tetragonal EuIn<sub>2</sub>Ir<sub>4</sub>Ge<sub>4</sub> (I-42m) by PBE+U → highest spin magnetic moment among all atomic sites 6.720 μ_B
tetragonal AgInTe<sub>2</sub> (silver indium ditelluride) (P-4m2), at 0.5 GPa by PET-MAD-S 1.6 (machine-learned potential) → V/N 33.6 A^3/atom; vs experiment: AgInTe2 (I-42d) at ambient pressure: volume 33.02 Å³/atom (diffraction)
AuBr (P42/ncm), -4.5% uniaxial strain along [100] by PBE0@PBE → calculated bandgap energy 3.09 eV
Zn5HgSe2Te4 (P3m1) by DFT-PBEsol → V/N 27.1 A^3/atom
rhombohedral PbSnI<sub>6</sub> (R3) by PBEsol+D3(BJ) → ΔH<sub>f</sub> -0.86 eV per atom
WSSe (R3m), on the lattice of ReSSe by optB88-vdW → calculated bandgap energy 0.96 eV; vs experiment: WSSe (R3m): optical gap 1.84 eV (film, 1 layer, photoluminescence band centre)
orthorhombic Cs<sub>2</sub>Ba<sub>2</sub>Cl<sub>5</sub>Br (Cmmm) by DFT-PBEsol → density 3.088 g cm⁻³, mean nearest-neighbour distance 3.093 Å, lattice parameter a 11.93 Å, b-axis lattice constant 12.35 Å, c-axis length 5.822 Å, average distance from the Ba site to its 6 nearest neighbors 3.016 Å
CdI2, sheet by PW91 → average in-plane Young's modulus Y<sub>2D</sub> 20.77 N/m
Ge3Si (R3m), +3.6% shear strain between [0001] and [11-20] by DFT-PBEsol (remark: without LO-TO splitting) → highest Γ-point phonon frequency 398 1/cm
monoclinic GeVN<sub>2</sub>F<sub>2</sub> (Pm) by DFT-PBEsol → density 4.530 g cm⁻³, mean nearest-neighbour distance 1.911 Å, lattice parameter a 4.748 Å, b-axis lattice constant 2.894 Å, c-axis length 5.099 Å, β angle of the conventional unit cell 97.28 deg
ZrZn3 (Pm-3m) by DFT-r2SCAN → D(E) averaged from about 0.2 eV below to about 0.2 eV above E<sub>F</sub> 0.618 states/eV per atom, mean magnitude of the group velocity on the Fermi surface 4.617 10⁵ m/s
tetragonal RuCoNi (I4mm), on the lattice of FeCoNi by DFT (LDA) → total DOS at the Fermi energy 1.672 states/eV per atom, mean magnitude of the group velocity on the Fermi surface 2.796 10⁵ m/s, highest spin magnetic moment among all atomic sites 0.002 μ_B